With BEEF-vdW, on RPBE's structures, we obtain for the (111) face of Ta4CN (C2/m, no. 12) an adsorption energy of O by BEEF-vdW of -2.77 eV.

With an optimally tuned hybrid (PBE-based), we obtain for YWN3 (C2/c, no. 15) a tuned share of exact exchange at short range of 15.4 % and a spread of the Wannier function that it's tuned on of 1.91 Å².

With r2SCAN meta-GGA, we obtain for TiW8 (I4/mmm) a bulk modulus of 293 GPa.

Calculations on the (11-22) face of Zr2Ni3Si (P63/mmc, no. 194) (spin polarization neglected) with DFT (PBEsol) yield a surface energy of 2.19 J/m².

With DD-r2SCANH with spin-orbit coupling, we obtain for Tl3BO3 (P63/m, no. 176) an excess of the least direct gap over the band gap by DD-r2SCANH of 0.21 eV.

With r2SCAN meta-GGA, we obtain for TaN (P63/mmc, no. 194) a shear modulus of 160 GPa and a Young's modulus of 415 GPa. As measured, TaN (hcp) has a Young's modulus of 575.6 GPa.

Calculations on the (110) surface of La2Ni2In (Pbam) with the study of adsorption in HSE06 (starting from r2SCAN+rVV10's structures) yield an adsorption energy of O by HSE06 of -1.65 eV.

With HSE06 hybrid DFT, we obtain for Ba2ZrS4 (I4/mmm, no. 139) a computed band gap of 1.35 eV.

With HSE06 hybrid DFT, we obtain for NaTeF5 (Pnma, no. 62) a computed least direct gap of 6.88 eV and a computed band gap with spin-orbit coupling of 6.77 eV.

Calculations on the (100) face of Ca2PtCu (P21/m, no. 11) with RPBE yield an adsorption energy of O by RPBE of -0.73 eV, an adsorption energy of CO by RPBE of -0.90 eV and an adsorption energy of O less that of CO by RPBE of 0.169 eV.

With r2SCAN+U, we obtain for the (11-26) face of MgCdFe2Ti2(PO4)6 (R3, no. 146) (remark: perhaps lowered by a distortion) a surface energy of 0.79 J/m².

Calculations on the sulfur interstitial (S_i) in YScO3 (Ibca, no. 73) with the study of a defect (r2SCAN, against HSE06's band edges) yield a defect's formation energy in mid-gap, under the growth that favours it of 3.48 eV and an interstitial's formation energy in mid-gap, from its element of 3.04 eV.

With the RPA on two polymorphs (on r2SCAN's orbitals), we obtain for Hf2Ge (P-62m, no. 189) an energy above the other structure by the RPA of 49 meV per atom.

Calculations on langasite-type Sr3Fe3TaSi2O14 with HSE06 hybrid DFT yield a volume of 13.5 Å³ per atom.

With r2SCAN+rVV10, we obtain for the (010) surface of BiSb3S6 (Pmc21) a semilocal ionisation energy of 6.27 eV and a semilocal electron affinity of 4.85 eV.

With DFT (PBEsol), we obtain for Zr5TiN6 (C2/m, no. 12) a density of 7.13 g/cm³, an energy above competing phases of 35 meV/atom and a states at Fermi level of 0.34 per eV per atom.

Calculations on Ba16Hf7RuO32 (P4/mmm, no. 123) with DFT (PBEsol) (remark: the magnetic order is undecided) yield a largest atomic moment of 1.01 μB, a magnetisation of 0.03 T and a lead of parallel spins over the best other order of 0.0 meV per magnetic atom.

Calculations on α-MoGe2 with r2SCAN, at 300 K with vibrations yield a volume at 300 K with vibrations by r2SCAN of 15.83 Å³ per atom. As measured, MoGe2 (Pnma) has a volume of 15.65 Å³/atom (diffraction).

With r2SCAN+rVV10, we obtain for the (01-11) face of AgSn2Te3 (P-3m1, no. 164) a surface energy of 0.47 J/m².

Calculations on ordered Cd0.75Zn0.25S (I-42m, no. 121) with r2SCAN+rVV10 yield a volume of 23.5 Å³ per atom.

Calculations on K2SnSb2Se6 (P-3, no. 147) with the study of doping limits (r2SCAN+rVV10, against HSE06's band edges) yield a n-type doping limit below the conduction-band bottom of -0.018 eV.

With r2SCAN meta-GGA, we obtain for the (111) face of Pr2ScSi2 (P4/mbm, no. 127) a surface energy of 1.33 J/m².

Calculations on the (100) face of K2CuSb (Cmcm, no. 63) with r2SCAN+rVV10 yield a surface energy of 0.30 J/m².

Calculations on the (20-21) surface of TiReSi (P-62m) with r2SCAN meta-GGA yield a surface energy of 2.88 J/m².

Calculations on Sr6Si2O (P21/c, no. 14) with HSE06 with spin-orbit coupling yield a band gap by HSE06 with spin-orbit coupling of 0.58 eV and an inversion energy by HSE06 (negative if inverted) of 0.66 eV.

Calculations on the (111) surface of Mg2Si (Fm-3m) with the study of adsorption in HSE06+D4 (starting from r2SCAN's structures) (remark: at this coverage) yield an adsorption energy of H by HSE06+D4 of 0.93 eV.

Calculations on vasilite (Pd16S7) with r2SCAN meta-GGA yield a formation energy of -0.32 eV per atom. Experiment gives it a formation enthalpy of -579 kJ/mol (give or take 0.016, at 298 K, by high-temperature mixing calorimetry).

Calculations on TiW3B4 (Pmm2) with r2SCAN meta-GGA yield a formation energy of -0.60 eV per atom.

Calculations on K2Hf(BO3)2 (R-3m, no. 166) with HSE06 hybrid DFT yield a formation energy of -2.74 eV per atom.

With r2SCAN meta-GGA, we obtain for the (012) face of VFe4 (Fmmm, no. 69) a work function of 3.98 eV.

With r2SCAN meta-GGA, we obtain for the (103) surface of La2MoO6 (I-42m) an ionization energy of 6.76 eV.

With HSE06 hybrid DFT, we obtain for Rb2CdGeSe4 (Fddd) a computed band gap of 2.98 eV.